Computed values

rhombohedral Lu₄C₂TeSe [R3m], at the lattice parameters of In₄C₂TeSe by HSE06 -> calculated energy band gap 0.60 eV
rhombohedral silicon carbide (SiC) [R-3m], uniaxial strain ∥ [11-20]: +1.6% by SevenNet-l3i5 (machine-learned potential) -> V/N 11.4 Å^3/atom [experiment: unstrained SiC (24-layer polytype, R3m): volume 10.37 Å³/atom (diffraction)]
rhombohedral BST50 (BaSrTi₂O₆) [R3m], (0001)-plane biaxial strain: +2% by PET-OMAD-S (machine-learned potential) -> V/N 12.7 Å^3/atom
cubic intermetallic HgY [Pm-3m] by MACE-MPA-0 (machine-learned potential) -> isotropic aggregate VP 3.189 km s⁻¹, S-wave velocity of the polycrystalline material 1.597 km s⁻¹, Debye temperature ΘD from the average sound velocity 180.2 K
orthorhombic MgHf₂O₅ (magnesium hafnium oxide) [Cmcm], at p = 5 GPa by PBEsol -> a-axis length 3.903 angstrom, lattice constant b 10.17 angstrom, length of lattice vector c 10.23 angstrom, calculated density 7.549 g/cm3, mean nearest-neighbor separation 1.993 angstrom, minimum first-shell distance around O 1.954 angstrom
TiSi3O8 [Cmmm] by PBEsol -> maximum first-shell bond length around titanium 1.946 angstrom
orthorhombic WMoS₆ (tungsten molybdenum sulfide) [Amm2], under biaxial strain of +4.5% in the (001) plane, other dimensions fixed by r2SCAN (remark: doubtful) -> DOS near EF (about ±0.2 eV) 0.246 states/eV per atom
zinc-blende CdTe [F-43m], -1.2% uniaxial strain along [111] by r2SCAN -> strain energy per atom 0.928 meV/atom, uniaxial stress σ (positive in tension) -0.608 GPa
pyrochlore cadmium pyrotantalate, (001)-plane biaxial strain: +3% by HSE06@PBE -> calculated minimum direct energy gap 3.716 eV
cubic SiSn [Fm-3m], (001)-plane biaxial strain: -1.5% by MACE-MPA-0 (machine-learned potential) (remark: without LO-TO splitting) -> maximum zone-center phonon frequency (no LO-TO splitting) 202 cm-1
rhombohedral Zn₂Ga₃AlO₈ (zinc gallium aluminum oxide) [R-3m], (0001)-plane biaxial strain: +0.75% by PBEsol -> relative change in the (0001) interplanar spacing -0.492 %
monoclinic intermetallic CoAu₂AgSn₄ [P2/m], uniaxial strain ∥ [010]: -0.5% by PBEsol -> maximum first-shell bond length around silver 2.825 angstrom, mean transverse strain ε_trans 0.199 %